Calculated properties

With RPBE, we obtain for orthorhombic ordered Zr$_{0.5}$Ti$_{0.5}$H [Pmmm] (+1% axial strain in the [010] direction) a DOS near E$_F$ (about ±0.2 eV) of 0.605 states/eV per atom, a mean carrier speed at the Fermi energy of 2.755 10⁵ m/s, a strain energy per atom of 0.491 meV per atom and an axial stress under uniaxial loading (tensile positive) of 1.149 GPa. Calculations on VTaNb2N4 [R-3m] with MACE-MPA-0 (machine-learned potential) yield a C44 of 99.57 GPa. Calculations on rhombohedral CdHgAsBr [R3m] (-3.6% axial strain in the [0001] direction) with DFT-r2SCAN yield a mean atomic volume of 31.1 Å^3/atom. Calculations on hexagonal SiO$_2$ [P6$_3$22] (ε$_{biax}$ = -1.2% in the (0001) plane) with DFT-PBEsol yield a theoretical direct gap E$_g$,dir of 5.631 eV. Measurements on unstrained SiO2 (P42/mnm) find an optical gap of 8.75 eV (single crystal, 290 K, optical absorption threshold). Calculations on orthorhombic ordered Ge$_{0.5}$Si$_{0.5}$O$_2$ [Pmn2$_1$] (ε$_{biax}$ = +0.8% in the (001) plane) with DFT-PBEsol yield an a-axis lattice constant of 2.805 angstrom, a lattice constant b of 8.726 angstrom, a lattice parameter c of 4.269 angstrom, a mass density of 5.236 g cm⁻³, a mean NN distance of 1.819 angstrom and a shortest Ge nearest-neighbour distance of 1.853 angstrom. With HSE06@PBE, we obtain for monoclinic SnBr$_4$ [P2$_1$/c] (at a pressure of 6 GPa) a theoretical direct gap E$_g$,dir of 3.148 eV. Calculations on orthorhombic CoPt$_2$Al$_2$ [Imm2] with MACE-MPA-0 (machine-learned potential) yield a mean atomic volume of 14.0 Å^3/atom. With DFT-PBEsol, we obtain for tetragonal Pt$_2$CuIn [P4/mmm] a mean atomic volume of 15.2 Å^3/atom. Calculations on wurtzite GaN [P6$_3$mc] (+1% axial strain in the [11-20] direction) with DFT-PBEsol yield an a-axis lattice constant of 3.183 angstrom, a lattice parameter c of 5.177 angstrom, a mass density of 6.083 g cm⁻³, a mean NN distance of 1.947 angstrom, a shortest N nearest-neighbour distance of 1.947 angstrom and a largest N–ligand distance in the first coordination shell of 1.954 angstrom. Experiment gives unstrained GaN (P63mc) a = 3.19, c = 5.189 Å and a density of 6.15 g/cm³ (298 K). With PBE+D3(BJ), we obtain for trigonal ordered InTe$_{0.25}$Se$_{0.5}$S$_{0.25}$ [P3m1] (remark: doubtful: the gap is so narrow that the bands may be inverted) an electron effective mass m* of 0.06 m0. With PBE+D3(BJ), we obtain for trigonal SbVS$_4$ [P3m1] an a-axis lattice constant of 3.468 angstrom, a lattice parameter c of 11.45 angstrom, a mass density of 4.190 g cm⁻³, a mean NN distance of 2.495 angstrom, a shortest Sb nearest-neighbour distance of 2.585 angstrom and a largest Sb–ligand distance in the first coordination shell of 2.586 angstrom. Calculations on LaCuTi2O6 [P4/mmm] with HSEsol yield a theoretical direct gap E$_g$,dir of 3.271 eV. With GW (G0W0 from PBE), we obtain for trigonal ordered AlSe$_{0.75}$S$_{0.25}$ [P3m1] a theoretical VBM–CBM gap of 2.13 eV. Calculations on trigonal CsAu$_3$AsCl [P3m1] with DFT-PBE yield a ΔH$_f$ of -0.39 eV atom⁻¹. With BLYP, we obtain for Zr3Si3P8 [P-6] (remark: doubtful: it includes the strain energy of another functional's geometry) a ΔH$_f$ of -0.11 eV atom⁻¹. With SevenNet-l3i5 (machine-learned potential), we obtain for trigonal Nb$_5$MoC$_3$N$_3$ [P3m1] a C44 of 102.1 GPa, a Poisson's ratio (Hill) of 0.329, a v$_L$ (polycrystal) of 7.230 km s⁻¹, a transverse acoustic velocity v$_T$ in polycrystalline form of 3.649 km s⁻¹ and an elastic-constant Debye temperature T$_D$ of 547.6 K. With PET-OMAD-S (machine-learned potential), we obtain for cubic CsPbBr$_3$ [Pm-3m] a mean atomic volume of 40.5 Å^3/atom. In the lab, CsPbBr3 (Pm-3m) shows a volume of 40.45 Å³/atom (diffraction). Calculations on monoclinic Li$_2$CO$_3$ (ε$_{biax}$ = -1.5% in the (100) plane) with DFT-PBE (remark: doubtful) yield a hole eff. mass (directional harmonic avg.) of 5.358 m0. With DFT-r2SCAN, we obtain for hexagonal Y$_3$TiO$_6$ [P-62m] (ε$_{biax}$ = +1% in the (0001) plane) an a-axis lattice constant of 6.897 angstrom, a lattice parameter c of 4.205 angstrom, a mass density of 3.936 g cm⁻³, a mean NN distance of 2.067 angstrom, a shortest Ti nearest-neighbour distance of 1.898 angstrom and a largest Ti–ligand distance in the first coordination shell of 2.103 angstrom. With GFN1-xTB (tight binding), we obtain for Bi3SbTe6 [Pm] (+3% biaxial strain in the (001) plane) a mean atomic volume of 30.8 Å^3/atom. With DFT-PBE, we obtain for trigonal TaWMoC$_3$ [P3m1] an a-axis lattice constant of 3.116 angstrom, a lattice parameter c of 7.653 angstrom, a mass density of 12.82 g cm⁻³ and a mean NN distance of 2.192 angstrom. Calculations on trigonal Al$_3$P$_2$As [P3m1] with r²SCAN+D3(BJ) yield a mean atomic volume of 21.0 Å^3/atom. Calculations on hexagonal MnTe [P6$_3$/mmc] (at a pressure of 6 GPa) with DFT (LDA) yield a net magnetization of 0.00 Bohr magnetons per atom. With revTPSS, we obtain for HfPtS4 [P2/m] (-1.5% uniaxial strain along [001]) a hole eff. mass (directional harmonic avg.) of 0.523 m0. With rVV10, we obtain for monoclinic ordered MoS$_{0.25}$Se$_{1.75}$ [Pm] (-2% axial strain in the [100] direction) a theoretical direct gap E$_g$,dir of 1.044 eV. Calculations on tetragonal LaOCl [P4/nmm] with DFT-r2SCAN yield a theoretical VBM–CBM gap of 4.57 eV. With r²SCAN+D3(BJ), we obtain for cubic AgNbO$_3$ [Fd-3m] a mean atomic volume of 14.0 Å^3/atom. When AgNbO3 (Pbcm) is measured, the volume is 12.15 Å³/atom (292 K, diffraction). With DFT-r2SCAN, we obtain for monoclinic WTeO$_6$ [P2$_1$] a hole eff. mass (directional harmonic avg.) of 1.362 m0. With rev-vdW-DF2, we obtain for SiC [P63/mmc] a hole eff. mass (directional harmonic avg.) of 0.579 m0. As measured, SiC (phase not stated) has a hole mass of 1 m_e. Calculations on orthorhombic ordered Ba$_{0.5}$Sr$_{0.5}$HfO$_3$ [Amm2] with DFT-PBEsol yield an a-axis lattice constant of 8.241 angstrom, a lattice constant b of 5.828 angstrom, a lattice parameter c of 5.828 angstrom, a mass density of 8.044 g cm⁻³ and a mean NN distance of 2.222 angstrom. Calculations on hcp Ag [P63/mmc] with DFT-PBEsol yield a theoretical VBM–CBM gap of 0.00 eV. In experiments on Ag (phase not stated), the band gap is 0 eV (a metal, no gap). With PBE+D3(BJ), we obtain for ZrSSe [R3m] (remark: doubtful: the gap is so narrow that the bands may be crossed or inverted) a theoretical VBM–CBM gap of 0.02 eV. As measured, ZrSSe (alloy, P-3m1) has a band gap of 1.32 eV (optical absorption).